First-principles data

## NaBC₂O₆ in C2, no. 5
DFT-HSE06 results
cell volume per atom: 12.4 A^3/atom

## Ca₃La₂Sn₃ in P6₃/mcm, no. 193
r2SCAN+rVV10 results
cell volume per atom: 33.8 A^3/atom

## ReMn3H2 in P-3m1
DFT-PBE results
cell volume per atom: 8.5 A^3/atom

## Te₁₈Cl₂ in C2, no. 5
r2SCAN+D4 results
cell volume per atom: 34.4 A^3/atom

## LaMn₂Ni₃ in Pmma, no. 51
DFT-r2SCAN results
cell volume per atom: 15.7 A^3/atom

## Sr2CrTaO6 in Fm-3m
r2SCAN+U results
cell volume per atom: 12.3 A^3/atom

## NaAuH2 in R-3m
DFT-r2SCAN results
cell volume per atom: 14.4 A^3/atom

## HPC-bismuth oxide
DFT-PBE results
cell volume per atom: 15.8 A^3/atom
experiment: Bi2O3 (P-421c): volume = 16.91 Å³/atom (diffraction)

## Na2CuFe2O6 in C2
DFT-r2SCAN results
cell volume per atom: 10.9 A^3/atom

## NiOsO₄ in Cmmm, no. 65
DFT-r2SCAN results
cell volume per atom: 10.2 A^3/atom

## LaHCl₂ in P6₃/mmc, no. 194
r2SCAN+rVV10 results
cell volume per atom: 22.6 A^3/atom

## Sr₂CaMgSn₂ in Pmc2₁, no. 26
DFT-HSE06 results
cell volume per atom: 32.4 A^3/atom

## NbCo₂Rh₅ in P4/mmm, no. 123
DFT-r2SCAN results
cell volume per atom: 13.6 A^3/atom

## TaOs2 in Pnma
DFT-PBE results
cell volume per atom: 15.6 A^3/atom

## Th2NpSi2 in P4/mbm
DFT-r2SCAN results
cell volume per atom: 25.3 A^3/atom

## ZnSO₄ (zinc sulfate) in P-42₁c, no. 114, spin-paired calculation
DFT-r2SCAN results
cell volume per atom: 18.3 A^3/atom
experiment: ZnSO4 (Pnma): volume = 11.55 Å³/atom (diffraction)

## KLaTiReO6 in P42/mmc
DFT-r2SCAN results
cell volume per atom: 12.2 A^3/atom

## ZrTaRe₂ in Fm-3m, no. 225
DFT-r2SCAN results
cell volume per atom: 16.9 A^3/atom

## HgCrF₆ in R-3, no. 148
r2SCAN+U results
cell volume per atom: 13.5 A^3/atom
experiment: volume = 13.54 Å³/atom (diffraction)

## BaSr₂Au₂Sb₂ in Immm, no. 71
DFT-PBE results
cell volume per atom: 32.1 A^3/atom

## Li₄SiO₄ (lithium orthosilicate) in P-43m, no. 215
DFT-r2SCAN results
cell volume per atom: 8.5 A^3/atom

## NaMnFeH7 in R3m
DFT-PBE results
cell volume per atom: 9.9 A^3/atom

## CsBrF₂ in R-3m, no. 166
r2SCAN+rVV10 results
cell volume per atom: 22.6 A^3/atom

## NaGdS2 in R-3m
DFT-r2SCAN results
cell volume per atom: 23.2 A^3/atom
experiment: volume = 23.11 Å³/atom (304 K, diffraction)